Sc2GaAlO6 [R3, No. 146], +3% biaxial strain in the (0001) plane, other dimensions held by HSEsol → calculated smallest direct gap 6.015 eV
2H-tin disulfide [P-3m1, No. 164], +5.4% shear strain between [1-100] and [0001] by PBE0 → calculated smallest direct gap 3.388 eV; vs measured: unstrained SnS2 (CdI2 type, P-3m1): smallest direct gap 2.88 eV (single crystal, forbidden direct transitions, optical absorption)
Na12Au2CuAgO8 [Amm2, No. 38], -2% biaxial strain in the (001) plane by HSEsol → calculated smallest direct gap 2.994 eV
zinc-blende AlAs [F-43m] by GLLB-SC → calculated smallest direct gap 3.126 eV; vs measured: smallest direct gap 3.02 eV
AlBNAs [R3m, No. 160], on the lattice of AlBNP by revPBE+D3(BJ) (remark: doubtful: the gap is so narrow that the bands may be crossed or inverted) → calculated smallest direct gap 0.978 eV
Cs2PdC2 [P-3m1, No. 164], at 0.5 GPa by GW (G₀W₀@LDA) → calculated smallest direct gap 2.400 eV
LaLuAl2O6 [R32], +2.4% biaxial strain in the (0001) plane, other dimensions held by HSE06@PBE → calculated smallest direct gap 6.701 eV
MgBi2HfO6 [R3, No. 146], on the lattice of MgBi2TiO6 by LDA → calculated smallest direct gap 2.830 eV
Cd2SeTe [Cm, No. 8], +2% biaxial strain in the (001) plane, other dimensions held by HSE06@PBE → calculated smallest direct gap 1.061 eV
InGaAl2As3Sb [P21], at 3 GPa by GLLB-SC → calculated smallest direct gap 1.620 eV
GaAl2BN4 [Cm, No. 8] by LDA → calculated smallest direct gap 2.942 eV
PbSrTi2O6 [I-42m, No. 121] by revPBE → calculated smallest direct gap 1.932 eV
Cd2SiO4 (cadmium orthosilicate) [Pbam, No. 55] by HSE → calculated smallest direct gap 2.484 eV
Ge5SiN8 [R-3m] by HSE06@PBE → calculated smallest direct gap 3.413 eV
Sn5O6 [P21/c], +1.2% uniaxial strain along [001] by vdW-DF-cx → calculated smallest direct gap 1.769 eV
ZnGaPS [R3m, No. 160], -1.5% biaxial strain in the (0001) plane, other dimensions held by r²SCAN → calculated smallest direct gap 2.420 eV
YInGa2O6 [R3] by PBEsol0 → calculated smallest direct gap 4.991 eV
NaCu3O2 [R-3m], at 5 GPa by GW (G₀W₀@PBE) → calculated smallest direct gap 2.561 eV
Hf2TiSiO8 [Cmm2, No. 35], +2% biaxial strain in the (100) plane by GGA-PBE → calculated smallest direct gap 2.217 eV
α-LiFeO2-type lithium indium oxide, -1.2% biaxial strain in the (001) plane by HSE06@PBE → calculated smallest direct gap 4.081 eV
Sn3MgO4 [Amm2, No. 38], +1.6% biaxial strain in the (001) plane by PBE0@PBE → calculated smallest direct gap 3.570 eV
Si2GeO6 [C222, No. 21], at 2.5 GPa by GGA-PBEsol → calculated smallest direct gap 4.746 eV
AuReO4 [I41/a, No. 88] by PBEsol0 → calculated smallest direct gap 3.673 eV
ZnZrI6 [R3], +4.5% shear strain between [11-20] and [1-100] by HSE06@PBE → calculated smallest direct gap 2.524 eV
zinc blende boron phosphide [F-43m, No. 216] by GW (G₀W₀@LDA) → calculated smallest direct gap 4.271 eV; vs measured: BP (F-43m): smallest direct gap 4.25 eV (film, photo- and electroreflectance)
delafossite ScCuO2 [R-3m, No. 166], at 1.5 GPa by HSE → calculated smallest direct gap 3.669 eV; vs measured: ScCuO2 (3-layer polytype, R-3m) at ambient pressure: optical gap 3.88 eV (powder, UV-vis absorption spectra)
InGaAlSb3 [Imm2, No. 44] by HSE06@PBE → calculated smallest direct gap 0.880 eV
Al4Te2SeS [P3m1, No. 156], at 1 GPa by LDA → calculated smallest direct gap 1.057 eV
2H-CuInO2 [P63/mmc] by GW (G₀W₀@PBEsol) → calculated smallest direct gap 1.947 eV
GaAl2P3 [P3m1, No. 156] by revTPSS → calculated smallest direct gap 2.244 eV
SiC (silicon carbide) [Imm2, No. 44], -1.5% biaxial strain in the (001) plane by GFN1-xTB (tight binding) → calculated smallest direct gap 0.971 eV; vs measured: unstrained SiC (cubic, F-43m): smallest direct gap 6.0 eV (300 K)
In3GaO6 [R3, No. 146], -0.75% biaxial strain in the (0001) plane by HSE06@PBE → calculated smallest direct gap 3.087 eV